First-principles data

According to PBEsol, monoclinic BiHgSbF8 in No. 8 has a V/N of 15.9 Å3/atom.
At the GFN1-xTB (tight binding) level, zinc-blende SiGe in F-43m (+1.5% uniaxial strain along [110]) shows a V/N of 23.3 Å3/atom.
At the AM05 level, KLi2Sb in R-3m shows a V/N of 27.9 Å3/atom.
At the HISS level, orthorhombic SnMnSrSb in No. 63 shows a V/N of 29.8 Å3/atom.
At the PET-OMAD-S (machine-learned potential) level, Cs2SrCdCl6 in Fm-3m (+0.8% biaxial strain in the (110) plane) shows a V/N of 31.7 Å3/atom.
Experimentally, Rb2HgSnTe4 (I-42m) has a volume of 35.31 Å³/atom (100 K, diffraction). At the LDA level, Rb2HgSnTe4 in I-42m shows a V/N of 33.1 Å3/atom.
At the HSE06 level, cubic Cr3TiN4 in No. 221 (remark: not the ground state) shows a V/N of 9.1 Å3/atom.
According to PBEsol, trigonal VHf3P4 in No. 156 has a V/N of 16.5 Å3/atom.
At the N12 level, orthorhombic Ta6CN5 in No. 38 shows a V/N of 11.2 Å3/atom.
At the PET-MAD-S 1.6+D3(BJ) (machine-learned potential) level, In7AlP8 in R3m shows a V/N of 24.7 Å3/atom.
According to MACE-MPA-0 (machine-learned potential), rhombohedral HgZn6Se3Te4 in No. 160 has a V/N of 28.2 Å3/atom.
According to r²SCAN, rhombohedral ordered ZnS0.25Te0.75 in No. 160 has a V/N of 26.3 Å3/atom.
In experiments on Ti2S (Pnnm), the volume is 14.72 Å³/atom (diffraction). According to rev-vdW-DF2, Ti2S in P63/mmc has a V/N of 15.9 Å3/atom.
At the HSE06 level, monoclinic Ga2CuLiSe2S2 in No. 5 (-2.4% biaxial strain parallel to (010)) shows a V/N of 20.5 Å3/atom.
According to PBEsol, rhombohedral LuNaPo2 in No. 166 (+0.8% strain applied along the [11-20] axis) has a V/N of 32.2 Å3/atom.
According to LDA, cubic Rh3Ti5 in No. 229 has a V/N of 14.2 Å3/atom.
At the vdW-DF3-opt1 level, hexagonal AlAgTi in No. 194 shows a V/N of 16.3 Å3/atom.
At the PBE0 level, monoclinic Cu3PSSe3 in No. 8 shows a V/N of 19.9 Å3/atom.
When Ir3Ta (Pm-3m) at ambient pressure is measured, the volume is 14.67 Å³/atom (diffraction). According to LDA, L12 Ir3Ta (at a pressure of 4 GPa) has a V/N of 14.2 Å3/atom.
According to MACE-MPA-0+D3(BJ) (machine-learned potential), BaSrTlTaO6 in F-43m has a V/N of 15.0 Å3/atom.
According to PET-OMat-S+D3(BJ) (machine-learned potential), TeSe3O8 in Ama2 (-2% uniaxial strain along [010]) has a V/N of 15.1 Å3/atom.
At the HSE06 level, orthorhombic ordered YNi2SiAs0.5P0.5 in No. 38 shows a V/N of 14.7 Å3/atom.
At the r2SCAN+D3(BJ)-ATM level, tetragonal Ti2BiLiO6 in No. 99 shows a V/N of 12.5 Å3/atom.
At the HSE06 level, cubic AuPdZr2 in No. 225 shows a V/N of 19.3 Å3/atom.